Computed values

* Rb$_{3}$Cl$_{2}$F$_{3}$ (#123): DFT (r2SCAN) atomic volume 24 A^3/atom
* Cs$_{2}$PbGeBr$_{6}$ (#164): r²SCAN+rVV10 atomic volume 37 A^3/atom
* HoCuAsH (#129): DFT (r2SCAN) atomic volume 14 A^3/atom
* russellite bismuth tungstate: DFT (r2SCAN) atomic volume 14 A^3/atom [expt.: volume 13.53 Å³/atom (296 K, diffraction)]
* MnRhAl$_{2}$ (#123): DFT (r2SCAN) atomic volume 14 A^3/atom
* AlHf$_{4}$N$_{3}$ (#194): DFT (r2SCAN) atomic volume 14 A^3/atom
* silver iodide (#194): r²SCAN+rVV10 atomic volume 28 A^3/atom [expt.: AgI (P6mm): volume 34.45 Å³/atom (diffraction)]
* Ra$_{2}$IBrF$_{2}$ (#99): DFT (r2SCAN) atomic volume 30 A^3/atom
* RbAg$_{3}$Nb$_{4}$O$_{12}$ (#8): DFT (r2SCAN) atomic volume 15 A^3/atom
* AuSbS (Pca21): r²SCAN+D4 atomic volume 24 A^3/atom
* SrBiO2Br (Cmcm): DFT (r2SCAN) atomic volume 21 A^3/atom [expt.: volume 20.88 Å³/atom (diffraction)]
* Mo$_{3}$Re$_{3}$Si$_{2}$B (#189): DFT (r2SCAN) atomic volume 13 A^3/atom
* orthorhombic perovskite sodium magnesium hydride: r²SCAN+rVV10 atomic volume 11 A^3/atom [expt.: volume 11.39 Å³/atom (diffraction)]
* NaBe$_{4}$P$_{3}$ (#123): r²SCAN+rVV10 atomic volume 15 A^3/atom
* Hg$_{3}$BrF$_{5}$ (#8): r²SCAN+D4 atomic volume 17 A^3/atom
* Sr$_{4}$In$_{2}$N (#65): DFT (r2SCAN) atomic volume 30 A^3/atom